DFT results

With WC, we obtain for Sn2Co3S2 [#166] a highest spin moment of any atom of 0.350 Bohr magnetons. As measured, it has an ordered moment of 0.3 μB (rhombohedral shandite, for Co, earlier transport measurements as cited).
With GGA-PBE, we obtain for PrH3O3 [#176] a highest spin moment of any atom of 1.890 Bohr magnetons.
Calculations on Al2Au2EuK(010) [#8] (d_slab = 9.7 Å) with GGA-PBE yield a highest spin moment of any atom of 6.842 Bohr magnetons.
With vdW-DF-cx, we obtain for monoclinic NiNaO2(100) (d_slab = 10.0 Å) a highest spin moment of any atom of 0.713 Bohr magnetons.
With GGA-PBEsol, we obtain for goethite (HFeO2) a highest spin moment of any atom of 3.564 Bohr magnetons. Experiment gives it an ordered moment of 3.8 μB (goethite, for Fe).
Calculations on AlNiF5 [#12] with r²SCAN yield a highest spin moment of any atom of 1.805 Bohr magnetons.
Calculations on SnRuBa2O6 [#225] with GGA-PBE yield a highest spin moment of any atom of 1.518 Bohr magnetons.
With GGA-PBE, we obtain for N at the O position (site 3 of 3) in huntite-type Fe3YB4O12 [#155] (dopant: N, 4.17%) (remark: not the ground state) a highest spin moment of any atom of 4.058 Bohr magnetons.
With r²SCAN, we obtain for a neutral Si vacancy (site 2 of 2) in GeSi3O8 [C2] (24-atom cell) (remark: doubtful) a highest spin moment of any atom of 0.808 Bohr magnetons.
With mBJ, we obtain for Mn2MgO4 [#88] (remark: not the ground state) a highest spin moment of any atom of 3.591 Bohr magnetons.
With PBEsol+U, we obtain for Mn2Na2AsSb [#99] a highest spin moment of any atom of 4.239 Bohr magnetons.
With r2SCAN+D3(BJ)-ATM, we obtain for the (100) surface of Li2VAlO4 [Pmmn] (4.0 Å film) a highest spin moment of any atom of 1.445 Bohr magnetons.